Calculated properties

We ran r2SCAN on NaCuCo2O4 (P-3m1) and found that its formation energy from the elements is -1.35 eV atom⁻¹.
We ran r2SCAN on CaTiSi2O6 (C2/c) and found that its total magnetic moment per atom is 0.00 μB per atom.
When KUCu2P2 (P-3m1) is calculated with PBE, the total magnetic moment per atom is 0.00 μB per atom.
We ran PBEsol+U+V on BeFe(BF4)F3 (P1) and found that its d-projected weight at the valence-band maximum (VBM) within PBEsol+U+V is 83 %, its mean Hubbard parameter U from linear-response calculations is 6.87 eV and its linear-response inter-site V averaged over the ligands is 1.56 eV.
When LiScBr4 (P2/m) is calculated with r2SCAN+rVV10, the ρ is 3.89 g/cc and the cohesive energy per atom is 3.80 eV atom⁻¹.
We ran HSE06 on Na2ZrCl6 (P321) and found that its calculated Eg is 4.97 eV.
When ThCr2Si2-type GdIr2Si2 is calculated with r2SCAN, the bulk modulus is 184 GPa.
Experiment gives ZrSiO4 (I41/a) a volume of 10.09 Å³/atom (diffraction). When reidite (ZrSiO4) is calculated with PBE0, the volume is 9.8 Å³ per atom.
When Cs3ReO5 (Cmcm) is calculated with HSE06, the calculated direct band gap is 4.12 eV.
We ran r2SCAN on Mn5Fe2Se8 (P-42m) and found that its ρ is 4.54 g/cc and its cohesive energy per atom is 3.77 eV atom⁻¹.
When Ca2Y2Te5 (R-3m) is calculated with r2SCAN, the r2SCAN-calculated ε_inf is 6.91.
We ran r2SCAN+rVV10 on B5PSe2S2 (P3m1) and found that its formation energy from the elements is -0.34 eV atom⁻¹.
Experimentally, CeMnSi2 (Cmcm) has a net moment of 0.5 μB/atom (extrapolated to infinite field, at 4.2 K, by magnetic measurements, on a polycrystal). When CeMnSi2 (Cmcm) is calculated with r2SCAN, the total magnetic moment per atom is 0.00 μB per atom.
We ran r2SCAN on Tl(PF6)Ar2 (P4/mbm) and found that its ρ is 3.38 g/cc, its energy relative to competing phases is 29 meV/atom and its cohesive energy per atom is 3.22 eV atom⁻¹.
When KRh2Te2 (I4/mmm) (no spin) is calculated with r2SCAN, the volume is 25.1 Å³ per atom.
We ran HSE06 on Li6Zn3P4S16 (P1) and found that its calculated Eg is 3.75 eV.
We ran r2SCAN on Th3Pt3Sb4 (I-43d) and found that its total magnetic moment per atom is 0.00 μB per atom.
We ran r2SCAN+rVV10 on ordered Hg0.5Zn0.5Po (I-42d) and found that its formation energy from the elements is -0.14 eV atom⁻¹.
We ran r2SCAN+rVV10 on ordered Hf0.5Zr0.5OS (P4mm) and found that its formation energy from the elements is -2.83 eV atom⁻¹.
When SrS2O7 (Pmn2_1) is calculated with HSE06, the calculated Eg is 7.24 eV.
We ran DD-RSH-CAM on BeB2C2 (Cc) and found that its calculated DD-RSH-CAM direct–fundamental gap difference Eg,dir − Eg is 0.17 eV.
When PbNi3O6 (R3) is calculated with r2SCAN+U, the ρ is 7.68 g/cc and the energy relative to competing phases is 70 meV/atom.
When RbEuBi (P4/nmm) is calculated with r2SCAN+rVV10 (remark: the magnetic order is undecided), the largest atom-resolved magnetic moment is 6.93 Bohr magnetons, the net magnetization is 0.61 T and the energy of the lowest non-ferromagnetic order relative to the ferromagnetic state is 0.0 meV per magnetic atom.
When BaFe2Si2O8 (P-3) is calculated with PBEsol, the calculated Eg is 1.66 eV.
When SmTaO4 (Cmc2_1) is calculated with r2SCAN+rVV10 (remark: 4f moments left out), the total magnetic moment per atom is 0.00 μB per atom.
We ran r2SCAN+U on LiCoFeF6 (P42nm) (remark: the magnetic order is undecided) and found that its largest atom-resolved magnetic moment is 4.09 Bohr magnetons, its net magnetization is 0.00 T and its energy of the lowest non-ferromagnetic order relative to the ferromagnetic state is -32 meV per magnetic atom.
We ran PBE on KMn2F6 (Fm-3m) and found that its volume is 14.8 Å³ per atom.
When BaNiC2 (P4/mmm) is calculated with r2SCAN+rVV10, the ρ is 4.37 g/cc, the energy relative to competing phases is 38 meV/atom, the cohesive energy per atom is 5.73 eV atom⁻¹ and the Fermi-level density of states is 0.13 per eV per atom.
In experiments on BeAl2O4 (Pnma), the volume is 8.12 Å³/atom (298 K, diffraction). We ran HSE06 on BeAl2O4 (Fd-3m) and found that its volume is 8.1 Å³ per atom.
When Mo2N (I41/amd) is measured, the density is 9.3 g/cm³ (β, tetragonal). We ran PBE on Mo2N (I4_1/amd) and found that its ρ is 9.41 g/cc, its energy relative to competing phases is 8 meV/atom, its cohesive energy per atom is 6.23 eV atom⁻¹ and its Fermi-level density of states is 0.77 per eV per atom.
When BaPb2F6 (P4mm) is calculated with r2SCAN, the volume is 17.8 Å³ per atom.
When BaCuF4 (R-3) is calculated with PBE, the largest atom-resolved magnetic moment is 0.70 Bohr magnetons, the net magnetization is 0.12 T and the energy of the lowest non-ferromagnetic order relative to the ferromagnetic state is 7 meV per magnetic atom.